{"formula": "chalcopyrite AgGaSe2", "xc": "DFT-LDA", "lowest q = 0 optical phonon frequency ν_opt (minus sign if imaginary) [cm-1]": 11.67}
{"formula": "Ga2Al2N3As", "sg": "Pm, No. 6", "xc": "WC", "density of states within about 0.2 eV of the Fermi energy [states/eV per atom]": 0.054}
{"formula": "ordered In0.5Al0.5N", "sg": "P3m1, No. 156", "case": "ε_biax = +1.5% in the (0001) plane, all other strains zero", "xc": "GW (G0W0 from PBE)", "calculated energy band gap [eV]": 1.97, "measured": "In0.5Al0.5N (alloy, wurtzite, P63mc): optical gap 2.56 eV (film, sputtered on sapphire, degenerate n-type 10^20-10^21 cm-3, Burstein-Moss shifted)"}
{"formula": "27R-SiC", "case": "-2.4% uniaxial strain parallel to [1-100]", "xc": "EDIP (force field)", "strain-induced change in total energy [meV per atom]": 7.348, "uniaxial normal stress (compression negative) [GPa]": -9.442}
{"formula": "AlPO4", "sg": "I-4, No. 82", "xc": "GGA-PBEsol", "calculated minimum direct band gap [eV]": 5.741}
{"formula": "Mg2ZnO3", "sg": "C2/m", "case": "-3% biaxial strain in the (010) plane", "xc": "HSE06@PBE", "calculated energy band gap [eV]": 4.88}
{"formula": "BaO (barium oxide)", "sg": "P4/nmm, No. 129", "xc": "DFT-LDA", "volume [Å³ per atom]": 18.9}
{"formula": "intermetallic Mg5Hg", "sg": "P2/m, No. 10", "case": "at the lattice parameters of Mg5Zn", "xc": "GGA-PBEsol", "mean nearest-neighbor separation [Å]": 2.971, "mean distance d_avg of the 12 nearest atoms from the Hg site [Å]": 3.075}
{"formula": "pyrite-type PtP2", "sg": "Pa-3", "xc": "GGA-PBEsol", "static dielectric constant ε_0": 22.1}
{"formula": "beta-quartz SiO2", "case": "(0001) plane strained biaxially by -1.6%", "xc": "non-SCC DFTB (tight binding)", "strain-induced change in total energy [meV per atom]": 2.862, "mean biaxial stress (tension positive) [GPa]": -2.196}
{"formula": "TlO4Cl", "sg": "F-43m, No. 216", "xc": "GGA-PBE", "remark": "doubtful", "m_h* (harmonic average over directions) [m_e]": 3.475}
{"formula": "Ir4Pd4GeSi7", "sg": "Pm, No. 6", "xc": "SCAN", "remark": "doubtful: it includes the strain energy of another functional's geometry", "ΔE_f [eV/atom]": -0.69}
{"formula": "Nb3CN2", "sg": "R32, No. 155", "xc": "DFT-LDA", "ΔE_f [eV/atom]": -1.16}
{"formula": "SnSi6C7", "sg": "R3m, No. 160", "case": "(0001) plane strained biaxially by +2%", "xc": "GFN1-xTB (tight binding)", "conduction-band effective mass [m_e]": 0.69}
{"formula": "ordered Hf0.5Zr0.5O2", "sg": "Cmmm, No. 65", "xc": "MACE-MPA-0+D3(BJ) (machine-learned potential)", "ΔE (vs. C2/m phase) [meV per atom]": -3.74}
{"formula": "ordered MnSi0.25Ge0.75", "sg": "R3, No. 146", "xc": "PET-OMat-S (machine-learned potential)", "ΔE_f [eV/atom]": -0.21}
{"formula": "Cd2Zn2S3Se", "sg": "P3m1", "xc": "RPBE", "lowest q = 0 optical phonon frequency ν_opt (minus sign if imaginary) [cm-1]": 23.83}
{"formula": "TaSiC2", "sg": "P63mc, No. 186", "xc": "PET-OMAD-S (machine-learned potential)", "elastic constant C44 [GPa]": 57.57, "ν_H": 0.308, "v_L (polycrystal) [km/s]": 6.381, "speed of sound (shear waves, polycrystal) [km/s]": 3.360, "elastic Debye temperature θ_D [K]": 485.9}
{"formula": "ordered In0.75Al0.25N", "sg": "Pm, No. 6", "xc": "r2SCAN meta-GGA", "lattice constant a [Å]": 5.556, "b-axis lattice constant [Å]": 3.419, "lattice parameter c [Å]": 5.973, "density ρ [g/cc]": 6.256, "mean nearest-neighbor separation [Å]": 2.021, "lattice parameter β (conventional cell) [degrees]": 90.24}
{"formula": "ordered ZnS0.5Se0.5", "sg": "P3m1, No. 156", "case": "P3m1 site ordering, fraction of unlike pairs = 25%", "xc": "Stillinger-Weber (force field)", "volume [Å³ per atom]": 21.3}
{"formula": "Co3Sn2S2 (cobalt tin sulfide)", "sg": "R-3m, No. 166", "case": "(0001) plane strained biaxially by +1%", "xc": "HSE06 hybrid DFT", "largest atomic spin magnetic moment [μB]": 0.534, "measured": "unstrained Co3Sn2S2 (rhombohedral shandite, R-3m): ordered moment 0.28 μB (single crystal, for Co, 8 K, elastic neutron scattering)"}
{"formula": "VMoZn6", "sg": "P4/mmm", "case": "+2.4% biaxial strain in the (100) plane", "xc": "GGA-PBEsol", "lattice parameter c [Å]": 7.753, "density ρ [g/cc]": 8.116, "mean nearest-neighbor separation [Å]": 2.655, "shortest V–X distance (X in the first shell) [Å]": 2.649, "distance from vanadium to the furthest atom in its first coordination sphere [Å]": 2.715, "out-of-plane strain normal to (100) [%]": -2.264}
{"formula": "CoPdNi2Si8 (cobalt palladium nickel silicide)", "sg": "Cm, No. 8", "case": "at 6 GPa", "xc": "r2SCAN meta-GGA", "distance from silicon to the furthest atom in its first coordination sphere [Å]": 2.912, "volume change [%]": -3.298}
{"formula": "Mg6STe5", "sg": "Cm, No. 8", "xc": "PET-OMat-S (machine-learned potential)", "ΔE_f [eV/atom]": -0.95}